Computed values

We ran rev-vdW-DF2 on a 2D slab of rhombohedral bismuth(III) telluride in R$\bar{3}$m, #166 (3 ML) and found that its ionization energy is 5.09 eV. When Bi2Te3 (R-3m) is measured, the ionisation energy is 5.3 eV (photoemission threshold). When cubic TiNi$_2$In in Fm$\bar{3}$m, #225 is calculated with TPSS, the electronic DOS in a window of about ±0.4 eV centered on the Fermi energy is 0.794 states/eV per atom. We ran PBE+D3(BJ) on a 2D slab of monoclinic PdTa$_2$S$_4$Se$_2$ in C2/m, #12 (layer number N = 1) (remark: doubtful: the average over energy may be far from the value at the Fermi level itself, and can even change the other way) and found that its electronic DOS in a window of about ±0.2 eV centered on the Fermi energy is 0.137 states/eV per atom. When a (001)-oriented surface of tetragonal lithium gallium oxide in I4$_1$/amd, #141 (t$_{film}$ = 4.3 Å) is calculated with hybrid DFT (HSE06), the calculated bandgap energy is 2.58 eV. In experiments on bulk LiGaO2 (Pna21), the band gap is 5.6 eV (powder, optical band gap). We ran DFT (r2SCAN) on Ba substituting for Cs in CsCd4As3 in P4/mmm (1 in 4) and found that its substitution energy E$_{sub}$ is -0.38 eV. When a (10$\bar{1}$1)-oriented surface of rhombohedral bismuth in R$\bar{3}$m, #166 (t$_{film}$ = 15.1 Å) is calculated with DFT-PBE (remark: doubtful), the electronic DOS in a window of about ±0.2 eV centered on the Fermi energy is 0.227 states/eV per atom. We ran SevenNet-l3i5 (machine-learned potential) on cubic Si$_4$Ge$_3$C in P$\bar{4}$3m, #215 and found that its polycrystalline shear wave velocity is 3.130 km s⁻¹ and its θ$_D$ from elastic constants is 392.2 K. We ran rev-vdW-DF2 on Ni2P2As3F3 in Cm and found that its mean layer spacing is 6.555 Å. When the neutral V$_\text{Ge}$ defect (site 2 of 3) in monoclinic Si$_5$C$_2$Ge$_3$ in Cm, #8 (supercell size: 30 atoms, reference: pure elements) is calculated with optB88-vdW (remark: doubtful: it includes the strain energy of another functional's geometry), the formation energy is 1.23 eV. We ran DFT (r2SCAN) on HfZr2TiN4 in P4/mmm and found that its electronic DOS in a window of about ±0.4 eV centered on the Fermi energy is 0.403 states/eV per atom. When trigonal BaCaRe$_2$H$_{18}$ in P$\bar{3}$m1, #164 is calculated with PET-OMAD-S (machine-learned potential), the E$_f$ is -0.31 eV atom⁻¹. When P substituting for Se in a sheet of NbSSe (25% P) is calculated with DFT-PBEsol (remark: doubtful), the work function Φ is 6.02 eV. When the As$_\text{Si}$ defect in cubic MnCoAlSi in F$\bar{4}$3m, #216 (1-in-8 replacement) is calculated with DFT-PBEsol, the substitution energy E$_{sub}$ is 1.13 eV. We ran DFT-PBEsol on orthorhombic WCoB in Pnma, #62 and found that its lattice constant a is 5.685 Å, its b is 3.229 Å, its cell parameter along the c axis is 6.563 Å, its mass density is 13.98 g cm⁻³, its nearest-neighbor distance averaged over all atoms is 2.170 Å and its shortest interatomic distance is 2.075 Å. Measurements on WCoB (Pnma) find a = 5.745, b = 3.203, c = 6.652 Å (diffraction, on the paper's own axes) and a density of 13.69 g/cm³. When the Ni$_\text{Zn}$ defect (site 2 of 2) in trigonal MgCd$_3$Zn$_4$O$_8$ in P3m1, #156 (25% Ni doping) is calculated with rSCAN, the net μ$_{spin}$ per cell is 2.074 μ_B and the largest local magnetic moment (spin contribution) is 1.543 μ_B. When a (10$\bar{1}$0)-oriented surface of trigonal Zr$_3$CN$_2$ in P$\bar{3}$m1, #164 (t$_{film}$ = 11.3 Å) is calculated with DFT-PBEsol, the nearest-neighbor distance averaged over all atoms is 2.178 Å, the slab thickness d between the centres of the outermost atoms is 9.937 Å and the shortest interatomic distance is 2.024 Å.